Simulation summary

orthorhombic InS (space group Pnnm), at 2 GPa; PBEsol; static dielectric constant: 23.9
SnS2 (space group Fd-3m, cubic), [110] axis strained uniaxially by -1%; r²SCAN; static dielectric constant: 12.5 [measured: unstrained SnS2 (P-3m1): static permittivity 17.8 (in the basal plane)]
cubic perovskite CsCdF3; PBE; static dielectric constant: 10.0
KF (space group Fm-3m); PBEsol; static dielectric constant: 6.0 [measured: static permittivity 5.5 (table mostly at 300 K)]
ordered In0.25Ga0.75P (space group R3m, rhombohedral), (0001)-plane biaxial strain: +3%; PBEsol (remark: doubtful); static dielectric constant: 14.5
Cu2InGaO4 (space group P-3m1); PBEsol (remark: doubtful); static dielectric constant: 10.1
NaBiZr2O6 (space group R3); r²SCAN; static dielectric constant: 34.1
CaZn2P2 (space group P-3m1, trigonal), -3% [0001] uniaxial strain, lateral dimensions fixed; PBEsol (remark: doubtful); static dielectric constant: 18.1
YScSi2O7 (space group C2, monoclinic), (001)-plane biaxial strain: +1.2%; r²SCAN; static dielectric constant: 9.9
LiF (space group Fm-3m), +1% biaxial strain in the (001) plane; PBE; static dielectric constant: 11.7 [measured: unstrained LiF (Fm-3m): static permittivity 9 (298 K, dc)]
TiSiO4 (space group F-43m, cubic), under biaxial strain of +1.5% in the (001) plane, other dimensions fixed; PBE; static dielectric constant: 5.1 [measured: Ti0.5Si0.5O2 (alloy): static permittivity 23 (sol-gel film calcined at 600 C, 0.5 kHz to 13 MHz, approximate)]
KTaO3 (space group Pm-3m, cubic); PBEsol (remark: doubtful); static dielectric constant: 226.6 [measured: static permittivity 242 (cubic perovskite, 298 K)]
Cs2GeF6 (space group Fm-3m, cubic); PBE; static dielectric constant: 6.0
ordered AlP0.5As0.5 (space group Cm, monoclinic), in the Ga2PAs lattice; PBE; static dielectric constant: 11.0
w-BN (space group P6_3mc, hexagonal), (0001)-plane biaxial strain: +1.5%; PBEsol; static dielectric constant: 6.9 [measured: unstrained BN (phase not stated): static permittivity 7.1]
SnSi3C4 (space group P-43m); LDA; static dielectric constant: 11.5